DFT results

monochlorogermane in Cmc21; DD-RSH-CAM; calculated energy gap: 8.3 eV
C6H10Cl4N4Pd in P-1; RS-DDH; calculated direct band gap: 5.064 eV
SrPbTeO6 in P312; r2SCAN; B0: 91 GPa
Nb2VNi in Ama2, +1.6% uniaxial strain along [010]; HSE06; N(E) within ~0.2 eV of EF: 0.701 states/eV per atom; E_strain: 2.239 meV per atom; uniaxial stress σ (positive in tension): 3.049 GPa
CoCu4Al7 in Cmm2, at a pressure of 16 GPa; LDA; average volume per atom: 12 Å³/atom
MoAl in Pmma; WC; N(E) within ~0.2 eV of EF: 0.561 states/eV per atom; Fermi velocity averaged over the Fermi surface: 5.206 10⁵ m/s
HfZrTi2Ni4Si4 in Cm, +1.6% axial strain in the [100] direction; r2SCAN; longest Zr–X distance (X = first-shell neighbor): 3.159 Å
Pb2Cd2SnS5 in I4mm, -0.5% biaxial strain in the (110) plane; r2SCAN; calculated direct band gap: 0.795 eV
Ba4TiRu3O12 in R-3m; MS1 (remark: doubtful: it includes the strain energy of another functional's geometry); E_form: -2.3 eV/atom
IrMgIn3 in Pm-3m; GW (G₀W₀@PBEsol); calculated energy gap: 0.0 eV
Cd4S2SeTe in I-42m; r2SCAN; hole effective mass (harmonic mean over directions): 0.328 m₀; total energy with respect to the P-4m2-ordered phase: -3.859 meV per atom
Co3Ag3Cu in Cm; EAM (force field); modulus of rigidity (Hill average): 35.68 GPa; Hill-averaged Young's modulus: 98.51 GPa; polycrystalline Poisson's ratio ν (Hill average): 0.380; polycrystalline longitudinal elastic wave velocity vl: 4.400 km s⁻¹; aggregate shear-wave velocity VS: 1.934 km s⁻¹; Debye temperature from elastic constants: 269.6 K
americium(III) oxychloride in P4/nmm, +2.25% axial strain in the [110] direction; r2SCAN (remark: doubtful); N(E) within ~0.2 eV of EF: 0.662 states/eV per atom; spin polarization near the Fermi level: 100 %
CsLuCdTe3 in Cmcm; optB88-vdW; average volume per atom: 37 Å³/atom [observed: volume = 36.40 Å³/atom (293 K, diffraction)]
Ba2NiN2 in I4/mmm; PBEsol; largest atomic spin magnetic moment: 0.935 Bohr magnetons
Sn2Mg2SSe3 in P3m1; HSE06; ρ_calc: 3.766 g/cm^3; ⟨dNN⟩: 2.621 Å; cell parameter a: 4.098 Å; unit cell dimension c: 16.83 Å; d_avg (Sn site to first-shell neighbours): 2.887 Å
Mg2CuGaSe4 in I-4, at a pressure of 6 GPa; GLLB-SC; effective mass of electrons: 0.20 m₀
HfTa2Mn3 in P4/mmm; MACE-MPA-0 (machine-learned potential); average volume per atom: 15 Å³/atom
Fe4Ag3Pt2 in Imm2; PBEsol; average volume per atom: 14 Å³/atom
BaCaSnBiO6 in F-43m; MACE-MPA-0 (machine-learned potential); average volume per atom: 15 Å³/atom
La6C2InSb in Fm-3m; r2SCAN; B0: 64 GPa
PbSrTi2O6 in P4/mmm; r2SCAN; ρ_calc: 6.673 g/cm^3; ⟨dNN⟩: 2.121 Å; cell parameter a: 3.925 Å; unit cell dimension c: 7.858 Å; average distance from the Pb site to its 12 nearest neighbors: 2.794 Å
TiPt8 in I4/mmm, -3% axial strain in the [110] direction; r2SCAN; cell parameter a: 8.281 Å; unit cell dimension c: 3.969 Å; ρ_calc: 19.64 g/cm^3; ⟨dNN⟩: 2.707 Å; minimum distance from Pt to its nearest neighbors: 2.689 Å; longest Pt–X distance (X = first-shell neighbor): 2.879 Å [observed: unstrained TiPt8 (I4/mmm): a = 8.312, c = 3.897 Å (diffraction)]
Kr in Fm-3m, at 4 GPa; rVV10; effective mass of electrons: 0.35 m₀ [observed: Kr (solid, Fm-3m) at ambient pressure: electron mass = 0.5 m_e (from Wannier series of methyl iodide impurity, impurity absorption spectra)]